HSE06@PBE run on monoclinic AlGa2As3 in Cm, no. 8, -1.5% [100] uniaxial strain finished: theoretical smallest direct gap = 1.137 eV
LDA run on romarchite (tin(II) oxide) finished: volume = 17 Å³ per atom [measured: volume = 17.48 Å³/atom (diffraction)]
PBE run on Si3GeO8 in C2/m finished: theoretical band gap = 3.5 eV
SevenNet-0+D3(BJ) (machine-learned potential) run on monoclinic GeSi2O6 in C2, no. 5 finished: volume = 13 Å³ per atom
PET-OMat-S (machine-learned potential) run on trigonal NbTiHfN3 in P-3m1, no. 164, P-3m1 ordering, 33% unlike pairs finished: shear modulus (Hill average) = 131.8 GPa, Young's modulus (Hill average) = 339.9 GPa, highest zone-centre vibration of the computed cell = 543.9 cm⁻¹, energy relative to the P3m1 order = -0.105 meV/atom, Poisson's ratio (Hill average) = 0.289, longitudinal speed of sound in a polycrystal = 6.929 km/s
PET-OMat-S (machine-learned potential) run on Pt3Hg3Sn2 in Pm finished: bulk modulus = 78 GPa
HSE06 run on monoclinic Bi2AgS3Br in P2_1/m, no. 11, [100] axis strained by +2.4%, remaining dimensions unchanged (remark: doubtful: the step to a band edge, which was taken from another method's bands, may not hold here) finished: theoretical band gap = 1.4 eV
optB86b-vdW run on trigonal Ta6C2N in P312, no. 149, +1.5% biaxial strain parallel to (0001) finished: density of states within about 0.2 eV of the Fermi level = 0.337 states/eV per atom